At the PW91+U level, InSbNi2O6 [R3] shows a maximum atom-resolved spin moment of 1.717 Bohr magnetons. Measurements on it find an ordered moment of 1.89 μB (trigonal corundum-related Ni3TeO6 type, for Ni, 1.7 K, neutron powder diffraction). According to PET-OMat-S (machine-learned potential), Sn4S7Se [R3m] (+2.4% [11-20] uniaxial strain) has a strain energy E_s of 2.665 meV/atom and a σ (uniaxial, tension positive) of 1.383 GPa. According to PBEsol, L12 MnNi3 [Pm-3m] has a C12 of 159.3 GPa, a C44 of 147.7 GPa, a maximum atom-resolved spin moment of 3.060 Bohr magnetons, a Poisson's ratio from the Hill-averaged bulk and shear moduli of 0.277, a polycrystalline longitudinal sound velocity of 6.216 km/s and an aggregate shear-wave velocity V_S of 3.453 km/s. In experiments on MnNi3 (Pm-3m), the ordered moment is 3.18 μB (powder, for Mn, ordered, W = 0.905, neutron diffraction). At the MACE-MPA-0 (machine-learned potential) level, AlAuEr [F-43m] shows an atomic volume of 23.8 Å^3/atom. According to PBE, a two-dimensional (2D) nanosheet of molybdenum ditelluride (MoTe2) (remark: without LO-TO splitting) has an ω_max(Γ) of 285 cm-1. At the WC level, SiTiN2 [R-3m] (at p = 15 GPa) shows an electronic DOS in a window of about ±0.2 eV centered on the Fermi energy of 0.140 states/eV per atom. According to PBEsol, CoNi3Si8 [Cmmm] (+3% uniaxial strain along [010]) has a unit-cell edge length a of 7.504 Å, a unit-cell edge length b of 10.99 Å, a unit-cell parameter c of 3.750 Å, a ρ of 4.938 g/cm^3, an avg. NN distance r_NN of 2.307 Å and a min. Co–1NN distance of 2.294 Å. At the LDA level, 1T-tantalum diselenide (remark: without LO-TO splitting) shows an ω_max(Γ) of 269 cm-1. At the PBEsol level, L12 Rh3Nb shows a ρ of 11.74 g/cm^3, an avg. NN distance r_NN of 2.718 Å, a unit-cell edge length a of 3.844 Å and an average distance from the Rh site to its 12 nearest neighbors of 2.718 Å. In the lab, it shows a = 3.857 Å (diffraction). At the PET-MAD-S 1.6 (machine-learned potential) level, TiO2 [Fd-3m] (-0.8% uniaxial strain along [001]) shows an atomic volume of 24.1 Å^3/atom. When unstrained TiO2 (P42/mnm) is measured, the volume is 10.39 Å³/atom (diffraction). According to PBE, Mo4Ta [Fmmm] has an electronic DOS in a window of about ±0.2 eV centered on the Fermi energy of 0.531 states/eV per atom. According to PBE, SnHfSi2O8 [P2] (+2% biaxial (010) strain at constant perpendicular cell length) has an average of the two in-plane principal stresses (tension taken as positive) of 7.133 GPa.